Computed values

| formula | space group | case | theory | remark | result | experimental value |
|---|---|---|---|---|---|---|
| ordered Sr₂BO₃Br₀.₅Cl₀.₅ | #156 | - | HLE16 | - | mean electronic relative permittivity 2.587; long-wavelength refractive index (mean over directions) 1.608; birefringence (extraordinary less ordinary index) -0.043 | - |
| InRuIrSn | #44 | - | DFT-PBEsol | - | density of states within about 0.4 eV of the Fermi level 0.585 states/eV per atom; highest zone-centre vibration of the computed cell 200.2 cm⁻¹ | - |
| ordered Mg₀.₅Zn₀.₅Se₀.₂₅Te₀.₇₅ | #115 | - | DFT-PBEsol | - | volume 29.0 Å³/atom | - |
| TaTi₄C₅ | #87 | - | SCAN | doubtful: it includes the strain energy of another functional's geometry | energy of formation -0.99 eV/atom | - |
| NiAu₂Zn | #123 | - | rMS-RPBEl | - | volume 14.5 Å³/atom | - |
| Mo3S3Se2Te | Cm | - | GFN1-xTB (tight binding) | doubtful: it relaxed to a cell whose proportions differ from the given one's by over 8%; without LO-TO splitting | top optical phonon 369 cm-1 | - |
| GeSi5N8 | F-43m | - | DFT (r2SCAN) | - | volume 8.5 Å³/atom | - |
| GaNbO₄ (gallium orthoniobate) | #12 | -0.75% biaxial strain in the (001) plane | PET-MAD-S 1.6 (machine-learned potential) | - | volume 12.3 Å³/atom | unstrained GaNbO4 (C2): volume 12.59 Å³/atom (diffraction) |
| BaSrAg2Te2F2 | P4mm | - | PET-MAD-S 1.6 (machine-learned potential) | without LO-TO splitting | top optical phonon 251 cm-1 | - |
| ZrMo | P4/nmm | - | HSE03 | - | density of states within about 0.2 eV of the Fermi level 0.877 states/eV per atom | - |
| YAsTe | #129 | at 1.5 GPa | DFT (r2SCAN) | - | volume 24.7 Å³/atom | - |
| BaAl2AgSi | I4mm | - | DFT (r2SCAN) | - | density of states within about 0.2 eV of the Fermi level 0.270 states/eV per atom; Drude plasma energy (mean over directions) 3.693 eV; Drude plasma energy (in the basal plane) 4.421 eV; Drude plasma energy (along c) 1.354 eV; resistivity times mean free path, ρλ (mean over directions) 26.90 10⁻¹⁶ Ω m²; resistivity times mean free path, ρλ (in the basal plane) 18.83 10⁻¹⁶ Ω m² | - |
| Ca₂BiBr | #166 | -1% uniaxial strain along [0001] | r²SCAN+SOC | - | volume 32.7 Å³/atom | - |
| SrIn₂P₂ | #194 | - | DFT (r2SCAN) | - | volume 26.4 Å³/atom | volume 25.86 Å³/atom (90 K, diffraction) |
| Au₃NbSe₂Te₂ | #35 | - | DFT-PBEsol | without LO-TO splitting | top optical phonon 272 cm-1 | - |
| LaAu2Zn2 | I4/mmm | +1% uniaxial strain along [001] | HISS+SOC | - | volume 21.0 Å³/atom | - |
| CdSe (cadmium(II) selenide) | #160 | -1% uniaxial strain along [1-100] | PET-MAD-S 1.6 (machine-learned potential) | - | energy relative to the unstrained cell 0.408 meV/atom; uniaxial stress, positive in tension -0.450 GPa | - |
| CuAgGa2Br8 | C2 | - | DFT-PBEsol | - | mean electron mass 0.39 m_e | - |
| ordered Ta₁.₅Nb₂.₅Al₀.₅Ga₀.₅Ge | #1 | - | DFT-PBEsol | - | volume 16.7 Å³/atom | - |
| ordered Cs₀.₅Rb₀.₅CaAs₀.₅Sb₀.₅ | #99 | - | HISS+SOC | - | computed band gap 2.22 eV | - |
| CdB₂O₄ (cadmium metaborate) | #66 | - | DFT-PBEsol | - | bulk modulus 130 GPa | - |
| VTi₂SiC₄ | #156 | -1.5% uniaxial strain along [11-20] | DFT (LDA) | - | density of states within about 0.2 eV of the Fermi level 0.370 states/eV per atom | - |
| BeCd3Te4 | P3m1 | - | PBEsol+U | - | computed band gap 0.87 eV | - |
| Mg₂BeO₃ | #9 | - | hybrid DFT (HSE06) | - | density 2.946 g/cm³; mean distance to the nearest neighbour 1.761 Å; lattice constant a 5.224 Å; lattice constant b 9.230 Å; lattice constant c 5.176 Å; β of the conventional cell 107.4 ° | - |
| CaPtMnSi₂ | #119 | - | hybrid DFT (HSE06) | - | computed band gap 0.00 eV | - |
| Ru₃RhAl₄ | #47 | - | MACE-MPA-0 (machine-learned potential) | - | volume 13.6 Å³/atom | - |
| PdCu₄ | #87 | - | DFT (r2SCAN) | - | lowest optical phonon at the zone centre (negative if imaginary) 144.3 cm⁻¹ | - |
| zinc-blende GaSb | F-43m | +0.8% biaxial strain in the (111) plane | hybrid DFT (HSE06) | - | computed band gap 0.66 eV | unstrained GaSb (zincblende, F-43m): band gap 0.73 eV (300 K) |
| Ba | Im-3m | -3% biaxial strain in the (001) plane | HSEsol | - | computed band gap 0.00 eV | unstrained Ba (Im-3m): band gap 0 eV (a metal, no gap) |
| Pt5Se6Te4 | P3m1 | +2.25% uniaxial strain along [11-20], other dimensions held | r²SCAN+D3(BJ) | - | mean distance to the nearest neighbour 2.586 Å; shortest distance from Pt to its first shell of neighbours 2.547 Å; longest distance from Pt to its first shell of neighbours 2.659 Å | - |
| YLaIrZn | F-43m | - | MACE-MPA-0 (machine-learned potential) | - | volume 22.9 Å³/atom | - |
| Mn2FeAl | P4/mmm | on the lattice of Mn2FeGa | LDA (VWN) | - | net moment 1.31 μB/atom | - |